Pd2HgAg in C2/m
functional: PW91
density of states at the Fermi level: 0.498 states/eV per atom
mean Fermi velocity: 5.734 10⁵ m/s

cubic NbN
functional: PBEsol
remark: doubtful
density of states at the Fermi level: 0.476 states/eV per atom
mean Fermi velocity: 8.275 10⁵ m/s

GaAlNP in Pmm2, +1% uniaxial strain along [100]
functional: PBE
density of states at the Fermi level: 0.017 states/eV per atom
energy relative to the unstrained cell: 0.847 meV/atom
uniaxial stress, positive in tension: 1.830 GPa

Co2ZrSi2 in I4/mmm, -1.5% biaxial strain in the (001) plane
functional: PBEsol
density of states at the Fermi level: 0.441 states/eV per atom
energy relative to the unstrained cell: 7.026 meV/atom
mean in-plane stress, positive in tension: -5.969 GPa

Sn4CuAu3 in P-3m1
functional: PBE+D3
density of states at the Fermi level: 0.345 states/eV per atom

SbNbSe4 in Cmmm
functional: RPBE
density of states at the Fermi level: 0.321 states/eV per atom

alpha-MoSi2 in I4/mmm
functional: PBEsol
density of states at the Fermi level: 0.083 states/eV per atom

Pt4C in Pm-3m, on the lattice of Ir4C
functional: PBE
density of states at the Fermi level: 0.982 states/eV per atom

WSiC2 in P3m1, -3.6% biaxial strain in the (0001) plane, other dimensions held
functional: r2SCAN
density of states at the Fermi level: 0.290 states/eV per atom
mean Fermi velocity: 4.524 10⁵ m/s

Y2MnCoPb2 in P-4m2
functional: LDA
density of states at the Fermi level: 1.377 states/eV per atom
spin polarisation near the Fermi level: 12.85 %
largest spin moment on one atom: 2.917 μB

HfFeSe in F-43m
functional: rSCAN
density of states at the Fermi level: 0.027 states/eV per atom

LaAgO2 in P-6m2
functional: PW91
density of states at the Fermi level: 0.049 states/eV per atom

Co in Fm-3m
functional: r2SCAN
density of states at the Fermi level: 0.633 states/eV per atom
mean Fermi velocity: 5.554 10⁵ m/s
spin polarisation near the Fermi level: -59.62 %
largest spin moment on one atom: 1.946 μB
experimental value: Co (cubic close-packed (fcc), nanocrystalline, Fm-3m): ordered moment 1.8 μB (film, 21.6 nm, for Co, 300 K, SQUID magnetometry)

Ta2MoHg in Fm-3m, at 4 GPa
functional: r2SCAN
remark: doubtful
density of states at the Fermi level: 0.163 states/eV per atom
mean Fermi velocity: 2.358 10⁵ m/s

Ge2Sn3Si3 in R3m, at 0.5 GPa
functional: PBE+D3(BJ)
density of states at the Fermi level: 0.028 states/eV per atom

Mg2BiTaN4 in I-4m2
functional: SCAN
density of states at the Fermi level: 0.089 states/eV per atom

Fe5Ga3Al2 in C2/m
functional: r2SCAN
density of states at the Fermi level: 0.573 states/eV per atom
spin polarisation near the Fermi level: -46.04 %
largest spin moment on one atom: 2.589 μB

VWSb2 in P-3m1
functional: LAK
density of states at the Fermi level: 1.145 states/eV per atom
spin polarisation near the Fermi level: -14.54 %
largest spin moment on one atom: 1.961 μB

CdCu3O4 in Pm, at 15 GPa
functional: revPBE+D3(BJ)
density of states at the Fermi level: 0.836 states/eV per atom

V2CO in R-3m, +1% biaxial strain in the (0001) plane
functional: PBE
density of states at the Fermi level: 0.539 states/eV per atom
mean Fermi velocity: 3.972 10⁵ m/s
mean in-plane stress, positive in tension: 4.636 GPa

ordered W0.5Mo0.5N in Pmm2, +4.5% biaxial strain in the (010) plane, other dimensions held
functional: r2SCAN
density of states at the Fermi level: 0.611 states/eV per atom
mean Fermi velocity: 4.597 10⁵ m/s

Au4PbSnP4 in Amm2, at 2 GPa
functional: PBE
density of states at the Fermi level: 0.344 states/eV per atom

B1 ZrN
functional: PBEsol
density of states at the Fermi level: 0.327 states/eV per atom
mean Fermi velocity: 10.42 10⁵ m/s

CuBiH4 in Cmmm, at 4 GPa
functional: PBE
density of states at the Fermi level: 0.200 states/eV per atom

TiNb in Cmmm
functional: LDA
density of states at the Fermi level: 1.627 states/eV per atom
mean Fermi velocity: 3.793 10⁵ m/s

1T-TiSSe
functional: optB88-vdW
density of states at the Fermi level: 0.188 states/eV per atom
mean Fermi velocity: 2.836 10⁵ m/s

TaWC2 in R-3m
functional: PBEsol
density of states at the Fermi level: 0.368 states/eV per atom
mean Fermi velocity: 7.833 10⁵ m/s

Ti2TaNbSi2Ge2 in Pmm2, +1% biaxial strain in the (010) plane
functional: PBEsol
density of states at the Fermi level: 0.500 states/eV per atom

SnAu in P63/mmc
functional: PBEsol
density of states at the Fermi level: 0.421 states/eV per atom

WMo in Cmmm, -1% biaxial strain in the (100) plane
functional: vdW-DF-cx
density of states at the Fermi level: 0.535 states/eV per atom
mean Fermi velocity: 8.231 10⁵ m/s

CSi3 in P-4m2, +2.25% shear strain between [100] and [001]
functional: GFN1-xTB (tight binding)
density of states at the Fermi level: 0.095 states/eV per atom
energy relative to the unstrained cell: 2.299 meV/atom
shear stress: 2.013 GPa

Bi2SbS3 in P-3m1, at 0.5 GPa
functional: WC
remark: doubtful
density of states at the Fermi level: 0.515 states/eV per atom